Simulation summary

We ran GGA-PBEsol on YGaCO (R3̄m) (remark: without LO-TO splitting) and found that its ω_max(Γ) is 649 cm⁻¹. When BaMgAu₂Sn (I4̄m2) is calculated with r²SCAN, the calculated density is 8.757 g/cm^3, the average nearest-neighbor distance is 2.948 Å, the unit-cell edge length a is 4.628 Å, the c is 11.94 Å and the mean Ba-site bond distance (CN = 16) is 3.672 Å. We ran r²SCAN on Sc2Ti3Ir (R-3m) and found that its atomic volume is 19 Å³/atom. We ran MACE-MPA-0 (machine-learned potential) on ZnHg₄Se₂Te₃ (I4̄m2) and found that its formation enthalpy is -0.3 eV per atom. When Mo₂RuCu (Fm3̄m) is calculated with GGA-PBEsol (remark: without LO-TO splitting), the ω_max(Γ) is 185 cm⁻¹. When BaSrPt₂Ge₆ (Amm2) (uniaxial [001] strain of -1.5%) is calculated with SOGGA, the density of electronic states g(E) within roughly 0.2 eV on either side of the Fermi level is 0.317 states/eV per atom. When HfMnIrRh (F-43m) is calculated with PBEsol+DMFT, the largest long-lived d-shell local moment in the paramagnetic state is 4.016 μB and the largest equal-time local magnetic moment of any d shell is 4.109 μB. When ZrAl3-type Pd₃In (+1% isotropic strain within the (100) plane) is calculated with r²SCAN, the c is 15.46 Å, the calculated density is 11.20 g/cm^3, the average nearest-neighbor distance is 2.790 Å, the shortest center-to-vertex distance in the In coordination polyhedron is 2.788 Å, the longest center-to-vertex distance in the In coordination polyhedron is 2.886 Å and the out-of-plane strain normal to (100) is -1.250 %. We ran mBJ on MgCdZn₂S₄ (R3m) and found that its electron band mass is 0.30 m_0. We ran mBEEF on Mg₂CdO₃ (P3̄m1) and found that its calculated VBM–CBM gap is 2.7 eV. When β-Zn₂P₂O₇ (C2/m) is calculated with HISS, the calculated E_g^dir is 7.785 eV. When Mg₄HgSTe₄ (R3m) (in the unit cell of Cd₄HgSTe₄) is calculated with Hartree-Fock, the calculated VBM–CBM gap is 6.5 eV. We ran HSE12 on SrAu₅ (P6/mmm) (in the unit cell of SrPt₅) and found that its calculated VBM–CBM gap is 0.0 eV. When In₃Ga₅N₈ (P3m1) is calculated with r²SCAN, the calculated density is 6.472 g/cm^3, the average nearest-neighbor distance is 1.985 Å, the unit-cell edge length a is 3.312 Å, the c is 21.75 Å and the mean N-site bond distance (CN = 4) is 2.034 Å. When InAl₄Sb₅ (I4̄) (in the unit cell of GaAl₄Sb₅) is calculated with r²SCAN (remark: without LO-TO splitting), the ω_max(Γ) is 325 cm⁻¹. We ran r²SCAN+D3(BJ) on ZnHgSSe (Cc) and found that its calculated VBM–CBM gap is 0.7 eV. We ran r²SCAN on ZnS (P6₃mc) (+1% isotropic strain within the (0001) plane) (remark: without LO-TO splitting) and found that its ω_max(Γ) is 338 cm⁻¹. Measurements on unstrained ZnS (F-43m) find a highest zone-centre phonon of 277 cm⁻¹ (Raman scattering at room temperature). When chalcopyrite AgAlS₂ (I4̄2d) is calculated with GGA-PBEsol, the calculated E_g^dir is 1.809 eV. Experiment gives it a band gap of 3.19 eV (the energy of the direct band-edge exciton, at 300 K, by thermoreflectance spectroscopy, on a single crystal). When Ca₂ZnAuN (P4/mmm) is calculated with BLYP, the calculated VBM–CBM gap is 0.0 eV. When Ba₂Pd (I4/mmm) is calculated with HSE (remark: without LO-TO splitting), the ω_max(Γ) is 98 cm⁻¹. We ran r²SCAN on MgCdO₂ (Pmmn) (in the unit cell of MgZnO₂) and found that its average nearest-neighbor distance is 2.024 Å and its mean Cd-site bond distance (CN = 6) is 2.210 Å. We ran PET-OMat-S (machine-learned potential) on Ti₃CuZn₂ (P4mm) and found that its Hill-averaged shear modulus G_H is 39.41 GPa, its E_VRH is 104.9 GPa, its C11 is 136.1 GPa, its C12 is 69.01 GPa, its C13 is 99.54 GPa and its C33 is 127.5 GPa. We ran r²SCAN+D3(BJ) on Sc₂O₂BrI (P4mm) and found that its atomic volume is 19 Å³/atom. When Rh₄As₄SeS₃ (R3) is calculated with PET-OMAD-S+D3(BJ) (machine-learned potential), the Hill-averaged shear modulus G_H is 84.94 GPa, the E_VRH is 215.9 GPa, the maximum phonon frequency at Γ (simulation cell) is 369.5 cm⁻¹, the energy relative to the composition-weighted average of RhAsS and RhAsSe in their P213 forms is 8.522 meV atom⁻¹, the Poisson's ratio from the Hill-averaged bulk and shear moduli is 0.271 and the longitudinal wave velocity of the polycrystalline aggregate is 5.907 km s⁻¹.